First-principles data

1. Ti2NbPt (Fm-3m): PET-OMat-S (machine-learned potential) lowest Γ-point phonon frequency excluding acoustic modes (imaginary reported as negative) 163.1 1/cm
2. HfSiC2 (P63mc): PET-OMat-S (machine-learned potential) lowest Γ-point phonon frequency excluding acoustic modes (imaginary reported as negative) 35.02 1/cm
3. ordered Cd0.25Zn0.75S0.5Se0.5 (No. 156), at 6 GPa: PBE lowest Γ-point phonon frequency excluding acoustic modes (imaginary reported as negative) 26.15 1/cm
4. cubic potassium fluorosilicate (No. 225), +3% uniaxial deformation along [111], cell otherwise fixed: r²SCAN lowest Γ-point phonon frequency excluding acoustic modes (imaginary reported as negative) 47.93 1/cm, average high-frequency dielectric constant 1.839, mean long-wavelength refractive index 1.356, linear birefringence (e-ray index minus o-ray index) -0.001 [measured: unstrained K2SiF6 (Fm-3m): refractive index = 1.34 (at 589 nm)]
5. Ag1 Cu1 Ni4 Sb2 (No. 6): PET-OMat-S (machine-learned potential) lowest Γ-point phonon frequency excluding acoustic modes (imaginary reported as negative) 58.10 1/cm
6. CuAl2-type Zr2Fe, +1.5% uniaxial deformation along [100], cell otherwise fixed: PET-OMat-S (machine-learned potential) lowest Γ-point phonon frequency excluding acoustic modes (imaginary reported as negative) 79.55 1/cm
7. ordered Sc0.5In0.125Al0.375N (No. 12): PBE lowest Γ-point phonon frequency excluding acoustic modes (imaginary reported as negative) 109.3 1/cm, average high-frequency dielectric constant 8.402
8. wurtzite beryllium oxide, +3% strain applied along the [11-20] axis: PBEsol lowest Γ-point phonon frequency excluding acoustic modes (imaginary reported as negative) 321.1 1/cm, average high-frequency dielectric constant 3.131 [measured: unstrained BeO (wurtzite, P63mc): electronic permittivity = 2.95]
9. AlN (aluminum nitride), 2D sheet: PBE lowest Γ-point phonon frequency excluding acoustic modes (imaginary reported as negative) 408.1 1/cm
10. BiTeCl (bismuth tellurochloride) (No. 186), (0001)-plane biaxial strain: +1.6%, cell clamped out of plane: PBE+D3(BJ) lowest Γ-point phonon frequency excluding acoustic modes (imaginary reported as negative) 16.99 1/cm
11. O6 Ru1 Sr2 Zr1 (No. 87): MACE-MPA-0 (machine-learned potential) lowest Γ-point phonon frequency excluding acoustic modes (imaginary reported as negative) -44.51 1/cm
12. La2 S1 Se2 (No. 187), -1.2% (10-10) biaxial strain: PBE lowest Γ-point phonon frequency excluding acoustic modes (imaginary reported as negative) -45.57 1/cm